Calculations on orthorhombic SrLaO2Br (space group Cmcm, No. 63) with DFT-r2SCAN yield a volume of 22.9 Å3/atom.
With PBE0, we obtain for AlAsO3 (space group R-3) a volume of 14.5 Å3/atom.
Calculations on tetragonal GeMoO4 (space group I41md, No. 109) with r²SCANh yield a volume of 10.3 Å3/atom.
With DFT-r2SCAN, we obtain for orthorhombic Sc5Si2Bi2 (space group Cmce, No. 64) a volume of 22.3 Å3/atom.
Calculations on ScGaO3 (space group R-3) with DFT-r2SCAN yield a volume of 10.6 Å3/atom.
Calculations on CaThN2 (space group R-3m) with r²SCANh yield a volume of 16.8 Å3/atom.
Calculations on alpha-LiAlO2 (space group R-3m) with r²SCANh yield a volume of 7.9 Å3/atom. Experimentally, LiAlO2 (P41212) has a volume of 10.43 Å³/atom (345 K, diffraction).
With DFT-r2SCAN, we obtain for hexagonal Zr5Pb3O (space group P63/mcm, No. 193) a volume of 20.5 Å3/atom.
Calculations on orthorhombic Dy2TeS2 (space group Pnma, No. 62) with DFT-HSE06 yield a volume of 24.5 Å3/atom.
Calculations on orthorhombic BaGe (space group Cmcm, No. 63) with DFT-r2SCAN yield a volume of 33.1 Å3/atom. In experiments on it, the volume is 32.45 Å³/atom (diffraction).
With DFT-r2SCAN, we obtain for Cs6RbS (space group C2/c) a volume of 96.2 Å3/atom.
With DFT-HSE06, we obtain for CaZn2As2 (space group P-3m1) a volume of 21.1 Å3/atom. In experiments on it, the volume is 21.03 Å³/atom (diffraction).